DFT results

compound & symmetry & system & method & largest single-site spin moment (m$_{max}$) [μB] & measured \\
\hline
beta-chromic phosphate & Cmcm & spins ferromagnetic & GGA-PBEsol & 2.795 & CrPO4 (Cmcm): ordered moment 2.55 μB (for Cr, give or take 0.1, at 5 K, by neutron diffraction, on a powder) \\